CsBaNiO3 (Cmce) was studied in r2SCAN meta-GGA, where its max. atomic spin moment m_s equals 1.770 μB.
Within DFT (PBE), AgGaSeS (I212121, No. 24) (on the lattice of AgInSeS) is found to have a mean NN distance of 2.517 Å and a mean distance d_avg of the 4 nearest atoms from the Ga site of 2.477 Å.
In experiments on Co (P63/mmc), the volume is 11.07 Å³/atom (diffraction). Within DFT (PBE), hcp Co (P63/mmc) is found to have a volume of 11 Å³/atom.
NaLiTaNbO6 (R3, No. 146) was studied in SevenNet-0 (machine-learned potential), where its Hill shear modulus equals 50.02 GPa, its Young's modulus (Voigt–Reuss–Hill average) equals 128.1 GPa, its elastic constant C11 equals 167.9 GPa, its elastic constant C12 equals 50.59 GPa, its elastic constant C13 equals 62.42 GPa and its elastic constant C33 equals 191.8 GPa.
CaHfO2F2 (R3m, No. 160) was studied in SevenNet-l3i5 (machine-learned potential), where its incompressibility equals 125 GPa.
Within DFT (PBE), TaNbV2O10 (Pm, No. 6) (+0.5% biaxial strain in the (100) plane) is found to have a volume of 16 Å³/atom.
Y2FeAlO6 (P4/mmm, No. 123) was studied in DFT (PBE), where its theoretical E_gap equals 0.0 eV.
Within WC, Nb2TiVSe8 (C2/m, No. 12) (remark: doubtful: it includes the strain energy of another functional's geometry) is found to have a formation energy per atom of -0.8 eV/atom.
A 2D sheet of PbSe (-1.2% biaxial strain in its plane) was studied in HSEsol, where its theoretical direct band gap equals 1.690 eV.
Within rigid-ion Morse (force field), ilmenite-type ZnGeO3 (-2% uniaxial strain along [1-100]) is found to have an energy relative to the unstrained structure of 3.986 meV/atom and a σ (uniaxial, tension positive) of -6.584 GPa.
Within DFT (PBEsol), SrBaTi2O6 (P4/mmm, No. 123) (-1% biaxial strain in the (001) plane) is found to have a volume of 12 Å³/atom.
Cd2PbSnS4 (Cmmm, No. 65) was studied in DFT (PBEsol), where its density of states N(E) averaged over approximately E_F ± 0.2 eV equals 0.179 states/eV per atom.